DFT results

| compound | space group | method | volume [Å³/atom] | observed |
|---|---|---|---|---|
| GaZnTiZr | F222, #22 | PET-MAD-S 1.6 (machine-learned potential) | 17 | - |
| Ni6Pt3CuCo4 | P1, #1 | MACE-MPA-0 (machine-learned potential) | 12 | - |
| MgVO3 | Cmcm | CHGNet 0.3.0 (machine-learned potential) | 15 | MgVO3 (Cmmm): volume 13.88 Å³/atom (diffraction) |
| Fe5Pt3PdNi | P4mm | DFT (PBEsol) | 13 | - |